DFT results

Within PET-OMAD-S (machine-learned potential), SnPbGe2 (No. 156) is found to have a V/N of 30 Å³ per atom. LaPd2Si (No. 166) was studied in PW91, where its electronic DOS in a window of about ±0.2 eV centered on the Fermi energy equals 0.562 states/eV per atom and its average Fermi velocity equals 5.460 10⁵ m/s. FeB-type TiSi (Pnma) was studied in DFT (LDA), where its electronic DOS in a window of about ±0.2 eV centered on the Fermi energy equals 0.293 states/eV per atom. bismuth scandate (BiScO3) (No. 156) (cell parameters taken from LuScO3) was studied in DFT-PBE, where its calculated band gap equals 1.6 eV. rock-salt barium sulphide was studied in DFT-r2SCAN, where its V/N equals 33 Å³ per atom. In experiments on it, the volume is 32.58 Å³/atom (diffraction). Within rev-vdW-DF2, Re2O4Cl5 (No. 1) (biaxial ε∥ = +1.5%, (001) plane) (remark: doubtful) is found to have an electron effective mass m* of 4.28 m0. MgTe (F-43m) was studied in GW (G₀W₀@LDA), where its calculated Eg (direct) equals 3.604 eV. When MgTe (F-43m) is measured, the band gap is 3.6 eV. bilayer calcium ruthenate (Ca3Ru2O7) (No. 139) was studied in SevenNet-0 (machine-learned potential), where its K0 equals 152 GPa. Within DFT-PBEsol, ordered Cd0.5Zn0.5O (No. 160) (at p = 2 GPa) is found to have a relative volume change of -1.649 %. Within MACE-MPA-0 (machine-learned potential), ordered InP0.6Sb0.4 (No. 8) is found to have a shear modulus (VRH average) of 21.30 GPa, a Hill-averaged Young's modulus of 56.35 GPa, a Poisson's ratio (Voigt–Reuss–Hill average) of 0.323, an empirically estimated Vickers hardness of 3.217 GPa, a polycrystalline P-wave velocity of 4.017 km s⁻¹ and a vt (polycrystal) of 2.056 km s⁻¹. NbPt2Te6 (C2/m) was studied in r2SCAN+rVV10 (remark: doubtful: it includes the strain energy of another functional's geometry), where its enthalpy of formation equals -0.3 eV atom⁻¹. A 2D sheet of AlBN2 was studied in HSE06@PBE, where its ionization potential equals 6.3 eV.